Ba2CdWO6 (R-3, rhombohedral) by PBE0 -> calculated bandgap 5.44 eV
AgHgSI (P2_12_12_1, orthorhombic) by r²SCAN+D4 -> volumetric mass density 6.63 g/cc, energy relative to competing phases -7 meV per atom; vs experimental value: AgHgSI (high-temperature orthorhombic): density = 6.7 g/cm³ (X-ray density)
CaGa2Bi2 (R-3m, rhombohedral) by r²SCAN -> ΔE_f -0.38 eV/atom
Ba3Lu2O6 (Pmmn) by r²SCAN -> ΔE_f -3.24 eV/atom
CeCu2Si2 (I4/mmm), no spin by r²SCAN -> volumetric mass density 6.66 g/cc, cohesive energy of the solid 4.81 eV/atom, density of states at the Fermi level 0.636 per eV per atom
La2NiMnO6 (P63/mmc) by r²SCAN+rVV10 -> volumetric mass density 6.52 g/cc, energy relative to competing phases 422 meV per atom, cohesive energy of the solid 5.88 eV/atom
cubic CaZrF6 (Fm-3m) by r²SCAN (remark: without LO-TO splitting) -> highest optical phonon frequency at Γ 629 cm^-1; vs experimental value: highest zone-centre phonon = 637 cm⁻¹ (powder, 295 K, micro-Raman)
Y2Co12Ni5 (R3m, rhombohedral), double counting: fixed, kelvin: 600 by PBEsol+DMFT at 600 K with a fixed double counting, paramagnetic -> band gap of the paramagnetic state from DMFT 0.0 eV, mass enhancement m*/m from DFT+DMFT 2.0, linear specific-heat coefficient γ (DMFT, per f.u.) 206.0 mJ/(mol K²), largest screened local moment along one axis from paramagnetic DMFT 0.7 μB, largest equal-time local moment along one axis in DMFT 1.57 μB
ZnThN2 (P4/nmm, tetragonal) by r²SCAN -> magnetic moment 0.00 Bohr magnetons per atom
(As2I4)(NH3) (P1, triclinic) by rev-vdW-DF2 -> calculated bandgap 1.10 eV
Au2V2F15 (C2/m, monoclinic) by r²SCAN+U -> volumetric mass density 3.98 g/cc, energy relative to competing phases 39 meV per atom
Ru4Al3B2 (P4/mmm, tetragonal) by r²SCAN -> volume 11.7 A^3/atom
AgBiP2Se6 (R-3) by r²SCAN+rVV10 -> magnetic moment 0.00 Bohr magnetons per atom
KNaS2 (P6_3/mmc, hexagonal) by HSE06 under pressure (with r²SCAN+rVV10's cells and pressures) -> HSE06 band gap volume deformation potential -0.56 eV, HSE06 volume deformation potential of the minimum direct band gap -0.56 eV
B2O3 (P3121) by HSE06 -> calculated minimum vertical gap between the valence and conduction bands 8.45 eV
kappa-phase Hf9Re4Co by r²SCAN -> volumetric mass density 15.01 g/cc, energy relative to competing phases -54 meV per atom, cohesive energy of the solid 6.93 eV/atom, density of states at the Fermi level 0.64 per eV per atom